{"compound": "MnCu2Ga", "space_group": "Fm-3m", "method": "LDA", "ΔHf [eV atom⁻¹]": 0.06}
{"compound": "Li2HgGeS2Se2", "space_group": "C2, monoclinic", "method": "r2SCAN", "ΔHf [eV atom⁻¹]": -0.81}
{"compound": "LiTaO3", "space_group": "Cmmm, orthorhombic", "method": "PBEsol", "ΔHf [eV atom⁻¹]": -2.58, "experiment": "LiTaO3 (rhombohedral, R3c): formation enthalpy -1416 kJ/mol (powder, 298 K, oxide melt solution calorimetry with thermochemical cycle)"}
{"compound": "Ti2TaNbRu4", "space_group": "P4/mmm, tetragonal", "method": "PBEsol", "ΔHf [eV atom⁻¹]": -0.50}
{"compound": "SrAg2GaSn", "space_group": "I4mm, tetragonal", "method": "AM05", "ΔHf [eV atom⁻¹]": -0.35}
{"compound": "CaAuRuSi2", "space_group": "I-4m2", "method": "WC", "remark": "doubtful: it includes the strain energy of another functional's geometry", "ΔHf [eV atom⁻¹]": -0.57}
{"compound": "LiInF4", "space_group": "Cmmm, orthorhombic", "method": "PBEsol", "ΔHf [eV atom⁻¹]": -2.66}
{"compound": "Nb6RuAu", "space_group": "Pm-3, cubic", "method": "SevenNet-l3i5 (machine-learned potential)", "ΔHf [eV atom⁻¹]": -0.15}
{"compound": "Sn4Ge2Si3C3", "space_group": "P1, triclinic", "method": "PBEsol", "remark": "doubtful: it relaxed to a cell whose proportions differ from the given one's by over 8%", "ΔHf [eV atom⁻¹]": 0.64}
{"compound": "ScZn2SbS3O3", "space_group": "P1", "method": "r2SCAN", "ΔHf [eV atom⁻¹]": -1.44}
{"compound": "Pt5Sn", "space_group": "P-62m, hexagonal", "method": "r2SCAN-L", "ΔHf [eV atom⁻¹]": -0.19}
{"compound": "Al4GeAs2Se", "space_group": "I-42m, tetragonal", "method": "HSE06", "ΔHf [eV atom⁻¹]": -0.53}